DFT results

## Fe-Co-Ni-Cu compound FeCo2Ni4Cu (No. 25)
DFT-PBEsol results
volume per atom: 10.6 Å3/atom

## HfSi2CGe2 (No. 44)
DFT-PBEsol results
computed E_gap: 0.00 eV

## gallium indium nitride GaInN2 (No. 26), Pm order with 67% unlike pairs
GFN1-xTB (tight binding) results
volume per atom: 14.9 Å3/atom

## SbGa2P2As (No. 44), -3% biaxial strain in the (100) plane, other dimensions held
DFT-PBE results
mean nearest-neighbor separation: 2.413 Å
shortest P–X distance (X in the first shell): 2.317 Å
distance from P to its farthest first-shell neighbor: 2.360 Å

## tetragonal PbTiO3 (P4mm), -1% biaxial strain in the (110) plane
mBJ results
hole effective mass (harmonic mean over directions): 0.566 m_0

## zinc sulfide (No. 156)
PBE0@PBE results
computed E_gap: 4.15 eV
experiment: ZnS (sphalerite, F-43m): band gap = 3.8 eV (p-type)

## TaSbO5 (No. 6), +1.2% uniaxial strain along [010]
DFT-PBE results
lattice parameter a: 3.890 Å
cell parameter along the b axis: 3.909 Å
length of lattice vector c: 6.853 Å
density: 6.359 g/cm3
mean nearest-neighbor separation: 1.951 Å
shortest Sb–X distance (X in the first shell): 1.956 Å

## Sr-Mn-Au compound Sr2Mn3Au6 (No. 15)
DFT-PBE results
lattice parameter a: 14.89 Å
cell parameter along the b axis: 8.539 Å
length of lattice vector c: 8.826 Å
lattice angle β of the conventional cell: 123.7 degrees

## lead titanium niobium oxide Pb2TiNbO6 (No. 123), -1.5% uniaxial strain along [110]
PW91 results
volume per atom: 13.1 Å3/atom

## SnWO5 (Pmn21), -4.5% biaxial strain in the (010) plane
PET-OMat-S (machine-learned potential) results
remark: doubtful
strain energy Es: 76.51 meV atom⁻¹
mean in-plane normal stress in the tension-positive convention: -19.89 GPa

## rocksalt rubidium bromide
RPBE results
hole effective mass (harmonic mean over directions): 1.948 m_0

## tungsten trioxide (No. 129)
PET-MAD-S 1.6 (machine-learned potential) results
volume per atom: 13.9 Å3/atom
experiment: volume = 13.83 Å³/atom (diffraction)

## titanium diselenide, two-dimensional crystal, on the lattice of TiS2
DFT (LDA) results
remark: without LO-TO splitting
highest phonon wavenumber at q = 0 (without LO–TO splitting): 332 cm-1

## titanium niobium nitride Ti4NbN5 (No. 71)
SevenNet-0 (machine-learned potential) results
bulk elastic modulus: 290 GPa

## GaInNSb (No. 160)
rVV10 results
volume per atom: 21.2 Å3/atom

## lead zirconium tin oxide Pb2ZrSnO6 (No. 38)
SevenNet-l3i5 (machine-learned potential) results
remark: without LO-TO splitting
highest phonon wavenumber at q = 0 (without LO–TO splitting): 673 cm-1

## Cd4Hg2SeS5 (P3m1), +3% biaxial strain in the (11-20) plane
DFT-r2SCAN results
volume per atom: 26.9 Å3/atom

## Pb4C3Ge (No. 215)
DFT (LDA) results
volume per atom: 20.8 Å3/atom

## SnGe5N8 (I-4)
DFT-PBE results
electron effective mass: 0.16 m_0

## gallium vanadium carbide GaVC2 (No. 8)
DFT-r2SCAN results
computed min. direct gap: 0.761 eV

## Li-Ir compound LiIr (No. 187)
DFT-PBEsol results
electronic density of states near the Fermi level (within about 0.2 eV): 0.623 states/eV per atom
isotropically averaged Drude plasma energy: 6.968 eV
ab-plane unscreened plasma frequency: 8.526 eV
Drude plasma frequency for light polarized along c: 0.504 eV
product of resistivity and electron mean free path, averaged over directions: 8.014 10⁻¹⁶ Ω m²
basal-plane ρλ: 5.359 10⁻¹⁶ Ω m²

## Ag3PO3 (No. 161)
PBE+D3 results
volume per atom: 13.8 Å3/atom

## tin silicide Sn3Si7 (No. 160), -2.4% biaxial strain in the (0001) plane
DFT-PBEsol results
strain energy Es: 13.59 meV atom⁻¹
mean in-plane normal stress in the tension-positive convention: -3.808 GPa

## Ti-Fe-Co compound TiFe3Co2 (No. 65), -1% biaxial strain in the (010) plane
PET-OMat-S (machine-learned potential) results
strain energy Es: 2.162 meV atom⁻¹
mean in-plane normal stress in the tension-positive convention: -2.963 GPa